Task: estimate the r²SCAN+D3(BJ) result for copper tin zinc oxide (CuSnZn2O4) (No. 44) (at 2 GPa).
Answer: cell volume per atom 14 A^3/atom

Q: What does OFR2 give for intermetallic Zr2Pb (No. 140)?
A: The cell volume per atom is 23 A^3/atom.

Task: estimate the PBEsol result for ordered Rb1.5K0.5BePb (No. 6).
Answer: cell volume per atom 36 A^3/atom

Task: estimate the TM result for VNi (P4/mmm) (-1% uniaxial strain along [001]).
Answer: cell volume per atom 12 A^3/atom

Task: estimate the PBEsol result for Ga4 N1 P3 (No. 156) (-1% axial strain in the [1-100] direction).
Answer: cell volume per atom 18 A^3/atom

Q: What does PBEsol give for Ag2 B1 Ga1 Se4 (No. 40)?
A: The cell volume per atom is 22 A^3/atom.

Q: What does MACE-MPA-0 (machine-learned potential) give for Ga (gallium) (No. 225)?
A: The cell volume per atom is 19 A^3/atom.
Measurements on Ga (Cmcm) find a volume of 18.63 Å³/atom (220 K, diffraction).

Task: estimate the PET-OMat-S (machine-learned potential) result for intermetallic Ti3Ga (No. 139) ((001) biaxial strain, ε = +1%).
Answer: cell volume per atom 17 A^3/atom
Experiment gives unstrained Ti3Ga (P63/mmc) a volume of 16.54 Å³/atom (diffraction).

Task: estimate the SevenNet-0 (machine-learned potential) result for FeSn2 (iron distannide) (No. 70).
Answer: cell volume per atom 19 A^3/atom
Measurements on FeSn2 (I4/mcm) find a volume of 18.92 Å³/atom (295 K, diffraction).

Q: What does MACE-MPA-0 (machine-learned potential) give for MnGe (manganese monogermanide) (No. 198) (+3% axial strain in the [001] direction)?
A: The cell volume per atom is 14 A^3/atom.

Task: estimate the MACE-MPA-0 (machine-learned potential) result for intermetallic YHfPt6 (No. 38).
Answer: cell volume per atom 17 A^3/atom

Task: estimate the PBEsol result for barium palladium phosphide (BaPdP) (No. 194).
Answer: cell volume per atom 24 A^3/atom

Task: estimate the PBEsol result for intermetallic TiFe2Ga (No. 225) ((001) biaxial strain, ε = -0.75%).
Answer: cell volume per atom 12 A^3/atom
When unstrained TiFe2Ga (Fm-3m) is measured, the volume is 12.54 Å³/atom (diffraction).

Q: What does PBEsol give for intermetallic Nb5IrGa2 (No. 139)?
A: The cell volume per atom is 16 A^3/atom.

Task: estimate the PET-OMat-S (machine-learned potential) result for C15 ZrFe2 (Fd-3m).
Answer: cell volume per atom 14 A^3/atom
Experimentally, ZrFe2 (Fd-3m) has a volume of 14.83 Å³/atom (diffraction).

Q: What does PBEsol give for GaSbO4 (gallium antimonate) (No. 30)?
A: The cell volume per atom is 11 A^3/atom.